{"compound": "Sc5Ru4Ga", "space_group": "Cmmm", "system": "(010) surface", "method": "r²SCAN", "E_vac − EF [eV]": 2.97}
{"compound": "La2InO2", "space_group": "I4/mmm", "method": "r²SCAN", "ρ_calc [g cm⁻³]": 5.93, "decomposition energy ΔEd (compound minus competing phases) [meV per atom]": 20, "cohesion energy [eV atom⁻¹]": 5.85}
{"compound": "Zr5N6", "space_group": "C2/m", "system": "(131) surface", "method": "r²SCAN", "E_vac − EF [eV]": 2.60}
{"compound": "Ag3Si4H4I3", "space_group": "P-1", "method": "HSE06", "calculated Eg (direct) [eV]": 2.32}
{"compound": "MgTiGa2B3", "space_group": "P-3m1", "method": "r²SCAN", "magnetization M [μB/atom]": 0.00}
{"compound": "Sc3Ga4Al7", "space_group": "P4/mmm", "method": "r²SCAN", "magnetization M [μB/atom]": 0.00}
{"compound": "RbBaHf6N9", "space_group": "P312", "method": "r²SCAN", "K0 [GPa]": 146}
{"compound": "ZnInAl2AsSe4", "space_group": "P1", "system": "nitrogen replacing selenium", "method": "r²SCAN+rVV10, against HSE06's band edges", "deepest defect energy level (above the VBM or below the CBM, whichever is closer) [eV]": 0.49, "N acceptor level above the valence band maximum [eV]": 0.49}
{"compound": "Li2HgGeSe4", "space_group": "Pna21", "system": "elements: metals", "method": "r²SCAN+rVV10", "formation energy of the most stable exchange antisite pair [eV]": 0.15}
{"compound": "Mg2Al2Te2S3", "space_group": "P-3m1", "method": "r²SCAN+rVV10", "formation energy from the elements [eV atom⁻¹]": -1.16}
{"compound": "Nd2O3", "space_group": "R-3c", "method": "r²SCAN", "formation energy from the elements [eV atom⁻¹]": -3.57, "experiment": "Nd2O3 (P-3m1): formation enthalpy -1807 kJ/mol (powder, 298.15 K, assessed combustion and solution calorimetry)"}
{"compound": "Be5TiN4", "space_group": "P63/mmc", "method": "r²SCAN", "magnetization M [μB/atom]": 0.00}
{"compound": "Sc2SnS4", "space_group": "Pnma", "method": "r²SCAN", "formation energy from the elements [eV atom⁻¹]": -1.68}
{"compound": "LaYSe3", "space_group": "Fddd", "system": "(103) surface", "method": "r²SCAN+rVV10", "surface energy [J/m^2]": 0.57}
{"compound": "Li8Sn11RuBr32", "space_group": "P1", "method": "HSEsol", "mean atomic volume [Å³ per atom]": 29.4}
{"compound": "Sr3LaRu2Ta2O12", "space_group": "P-1", "method": "r²SCAN", "calculated band gap Eg [eV]": 0.00}
{"compound": "Mg3Be4Te7", "space_group": "P21", "system": "carriers: holes", "method": "HSE06 with spin-orbit coupling where it matters, averaged at 300 K, over all directions", "average effective mass of holes with the HSE06 hybrid functional [mₑ]": 0.59}
{"compound": "SrCu3O4", "space_group": "Pm-3n", "method": "r²SCAN+U", "maximum atomic magnetic moment μ_max [μ_B]": 0.58, "magnetization [T]": 0.00, "ferromagnetic stabilization energy relative to the lowest competing magnetic order [meV per magnetic atom]": -69.2}
{"compound": "ScTi5N3", "space_group": "Pmn21", "system": "(310) slab", "method": "r²SCAN", "E_vac − EF [eV]": 2.93}
{"compound": "ZnPtTe4", "space_group": "P2/m", "method": "r²SCAN+D4", "rigidity modulus [GPa]": 29, "Young's modulus (Y) [GPa]": 75}
{"compound": "SrZnSi", "space_group": "P-6m2", "method": "r²SCAN", "formation energy from the elements [eV atom⁻¹]": -0.49}
{"compound": "Ni2Pt2H", "space_group": "R-3m", "method": "r²SCAN", "remark": "the magnetic order is undecided", "maximum atomic magnetic moment μ_max [μ_B]": 0.55, "magnetization [T]": 0.31, "magnitude of the spin polarisation of the Fermi-level density of states [%]": 40, "ferromagnetic stabilization energy relative to the lowest competing magnetic order [meV per magnetic atom]": 0.0}
{"compound": "AlHfSbO6", "space_group": "P42nm", "method": "r²SCAN", "rigidity modulus [GPa]": 120, "Young's modulus (Y) [GPa]": 305}
{"compound": "LaInAs2", "space_group": "P3m1", "method": "HSE06 with spin-orbit coupling", "Eg,dir − Eg (HSE06+SOC) [eV]": 0.00, "decrease in the HSE06 bandgap on including SOC [eV]": 0.10}